Simulation summary

Task: estimate the PET-OMAD-S (machine-learned potential) result for double perovskite Ba2ScTaO6 in Fm-3m.
Answer: cell volume per atom 13.8 A^3/atom

Q: What does LAK give for Hf2CB in I41/amd?
A: The cell volume per atom is 13.4 A^3/atom.

Q: What does rev-vdW-DF2 give for RuRh2Pt intermetallic in I-4m2 (+1.5% uniaxial strain along [001])?
A: The cell volume per atom is 14.3 A^3/atom.

Q: What does DFT (r2SCAN) give for Cd5S3Te2 in I-4m2 (-1.5% uniaxial strain along [001])?
A: The cell volume per atom is 28.9 A^3/atom.

Task: estimate the DFT (PBEsol) result for aluminum niobium oxide (AlNbO4) in P2/c.
Answer: cell volume per atom 10.0 A^3/atom

Q: What does DFT (r2SCAN) give for Ag3Cu in I4/mmm?
A: The cell volume per atom is 15.9 A^3/atom.

Task: estimate the BEEF-vdW result for high-pressure delta-V2O5.
Answer: cell volume per atom 10.8 A^3/atom
Experimentally, V2O5 (Pmmn) has a volume of 12.65 Å³/atom (diffraction).

Task: estimate the DFT-LDA result for gallium fluoride (GaF3) in R-3c.
Answer: cell volume per atom 10.8 A^3/atom
Experimentally, GaF3 (R-3c) has a volume of 11.77 Å³/atom (293 K, diffraction).

Q: What does DFT (PBEsol) give for barium zinc oxide (BaZnO2) in Cmcm (+1% biaxial strain in the (010) plane)?
A: The cell volume per atom is 15.4 A^3/atom.
Experiment gives unstrained BaZnO2 (P3121) a volume of 16.84 Å³/atom (diffraction).

Q: What does DFT (PBEsol) give for Mg2ZnBi2 intermetallic in P3m1?
A: The cell volume per atom is 26.1 A^3/atom.

Q: What does PET-MAD-S 1.6 (machine-learned potential) give for Rh2CuAl4 intermetallic in P4/mmm?
A: The cell volume per atom is 14.6 A^3/atom.

Q: What does r2SCAN+rVV10 give for GeSe in Pmmn?
A: The cell volume per atom is 22.5 A^3/atom.
In experiments on GeSe (Pnma), the volume is 22.91 Å³/atom (diffraction).